Computed values

When Ga2AlBN4 [Pm] (on the lattice of In2AlBN4) is calculated with r²SCAN, the conduction-band effective mass is 0.23 m_e.
Experimentally, K4ZnP2 (R-3m) has a volume of 34.53 Å³/atom (diffraction). When K4ZnP2 [R-3m] is calculated with GGA-PBEsol, the V/N is 33.3 Å³ per atom.
We ran GGA-PBE on NaSc2NbO6 [P4mm] and found that its conduction-band effective mass is 0.43 m_e.
Experimentally, unstrained Cr2O3 (R-3c) has an ordered moment of 2.76 μB (for Cr, extrapolated to 0 K). When alpha-Cr2O3 (+2% biaxial strain in the (10-10) plane, other dimensions held) is calculated with GGA-PBEsol, the maximum local spin moment is 2.583 μ_B, the total energy per atom referenced to zero strain is 11.06 meV/atom and the direction-averaged in-plane stress σip (positive for tension) is 9.708 GPa.
We ran GGA-PBEsol on BaCaSb4O12 [P-31m] and found that its V/N is 14.6 Å³ per atom.
We ran WC on Hg2Zn2S3Se [P3m1] (remark: doubtful: it includes the strain energy of another functional's geometry) and found that its formation energy from the elements is -0.45 eV per atom.
When FePdNi2 [R3m] is calculated with WC, the DOS within ~0.2 eV of EF is 1.250 states/eV per atom, the avg. Fermi velocity vF is 2.537 10⁵ m/s, the spin polarization near the Fermi level is -71.55 % and the maximum local spin moment is 2.837 μ_B.
Experimentally, unstrained TiC (Fm-3m) has a density of 4.9 g/cm³ (whisker). When rock-salt TiC (+1% uniaxial strain along [001]) is calculated with GGA-PBEsol, the mass density is 4.978 g/cc, the mean distance to the closest neighbouring atom is 2.145 angstrom, the shortest Ti nearest-neighbour distance is 2.145 angstrom, the longest Ti–X distance (X = first-shell neighbor) is 2.170 angstrom and the average strain perpendicular to the loading direction is -0.181 %.
When Ti2VCN2 [C2/m] (-1% biaxial strain in the (100) plane) is calculated with GFN1-xTB (tight binding), the total energy per atom referenced to zero strain is 2.003 meV/atom and the direction-averaged in-plane stress σip (positive for tension) is -4.319 GPa.
When TaNbCN [R3m] is calculated with LDA, the DOS within ~0.2 eV of EF is 0.299 states/eV per atom and the avg. Fermi velocity vF is 7.808 10⁵ m/s.
We ran GGA-PBE on SnSi3 [R3m] (remark: without LO-TO splitting) and found that its ω_max(Γ) is 457 1/cm.
We ran PBE+D2 on Mo3VSe8 [Pmm2] (+4.5% shear strain between [001] and [010]) and found that its DOS within ~0.4 eV of EF is 0.284 states/eV per atom.
When Hf3ZrO8 [I-42m] (+2% uniaxial strain along [001]) is calculated with GGA-PBEsol, the a is 5.025 angstrom, the lattice parameter c is 10.49 angstrom, the mass density is 9.461 g/cc, the mean distance to the closest neighbouring atom is 2.050 angstrom, the shortest Hf nearest-neighbour distance is 2.045 angstrom and the longest Hf–X distance (X = first-shell neighbor) is 2.051 angstrom.
When a freestanding sheet of NbS2 is calculated with GGA-PBE, the formation energy from the elements is -1.05 eV per atom.
When Nb2C [P-3m1] (+0.5% biaxial strain in the (0001) plane) is calculated with MACE-MPA-0 (machine-learned potential) (remark: without LO-TO splitting), the ω_max(Γ) is 542 1/cm.
We ran GLLB-SC on MgCdCl4 [P2/m] (remark: doubtful) and found that its hole eff. mass (directional harmonic avg.) is 1.440 m_e.
We ran r²SCAN on NaBiHfTiO6 [F-43m] and found that its mass density is 7.375 g/cc, its mean distance to the closest neighbouring atom is 2.118 angstrom, its a is 7.933 angstrom and its Bi-site bond length averaged over the 12 nearest neighbours is 2.805 angstrom.
When IrAuGe2 [Pmn21] is calculated with GGA-PBEsol, the a is 3.737 angstrom, the lattice parameter b is 5.788 angstrom, the lattice parameter c is 6.146 angstrom, the mass density is 13.35 g/cc and the mean distance to the closest neighbouring atom is 2.484 angstrom.
Experimentally, unstrained SiC (8H, P63mc) has a = 3.079, c = 20.147 Å (300 K). Experimentally, unstrained SiC (hexagonal, P63mc) has a density of 3.2 g/cm³ (300 K). When 8H-SiC [P63mc] (-1.5% uniaxial strain along [11-20]) is calculated with GGA-PBE, the a is 3.091 angstrom, the lattice parameter c is 20.27 angstrom, the mass density is 3.205 g/cc, the mean distance to the closest neighbouring atom is 1.883 angstrom, the shortest Si nearest-neighbour distance is 1.883 angstrom and the longest Si–X distance (X = first-shell neighbor) is 1.902 angstrom.
When GeTa4C4Sn [P3m1] (+1.12% shear strain between [11-20] and [1-100]) is calculated with GGA-PBEsol, the DOS within ~0.2 eV of EF is 0.302 states/eV per atom, the total energy per atom referenced to zero strain is 0.089 meV/atom and the shearing stress (τ) is 0.136 GPa.
We ran GGA-PBEsol on Cd5HgSe3Te3 [Cm] (+1% uniaxial strain along [100]) and found that its a is 7.794 angstrom, its lattice parameter b is 13.29 angstrom, its lattice parameter c is 7.733 angstrom, its mass density is 6.098 g/cc, its mean distance to the closest neighbouring atom is 2.683 angstrom and its shortest Te nearest-neighbour distance is 2.776 angstrom.
We ran GGA-PBEsol on In4AlP2Sb3 [Imm2] (+1% biaxial strain in the (001) plane) and found that its V/N is 29.8 Å³ per atom.
We ran r²SCAN on Cd3ZnS2Se2 [Cmm2] and found that its hole eff. mass (directional harmonic avg.) is 0.317 m_e.
Experiment gives LiAlO2 (P41212) a volume of 10.43 Å³/atom (345 K, diffraction). We ran r2SCAN+D3(BJ) on layered α-LiAlO2 and found that its V/N is 7.8 Å³ per atom.
We ran GGA-PBE on BeZn3O4 [Cm] and found that its calculated minimum direct band gap is 1.365 eV.
When Ga3AlO6 [R3] (+3.6% uniaxial strain along [11-20], other dimensions held) is calculated with GGA-PBEsol, the mean distance to the closest neighbouring atom is 1.924 angstrom, the shortest O nearest-neighbour distance is 1.890 angstrom and the longest O–X distance (X = first-shell neighbor) is 2.156 angstrom.
We ran r²SCAN on LaIrGe [I41md] (-1.6% uniaxial strain along [001]) and found that its average strain perpendicular to the loading direction is 0.673 %.
As measured, MgTe (zincblende, F-43m) has a band gap of 3.4 eV (direct, low temperature). We ran GW (G0W0 from PBE) on rock-salt MgTe and found that its calculated minimum direct band gap is 3.056 eV.
When MgCdZn2Te4 [Cm] is calculated with HSE06@PBE, the calculated electronic band gap is 2.05 eV.
We ran PBEsol+D3 on Sn2S2SeTe [P3m1] (P3m1 order with 10% unlike pairs) and found that its DOS within ~0.4 eV of EF is 0.254 states/eV per atom.
We ran r²SCAN on TiSiN2O [Cc] and found that its a is 9.546 angstrom, its lattice parameter b is 5.801 angstrom, its lattice parameter c is 5.085 angstrom, its mass density is 2.830 g/cc, its mean distance to the closest neighbouring atom is 1.707 angstrom and its cell angle beta (conventional cell) is 90.26 deg.
When VNiSi [F-43m] (+1.5% biaxial strain in the (111) plane) is calculated with MACE-MPA-0 (machine-learned potential), the V/N is 14.0 Å³ per atom.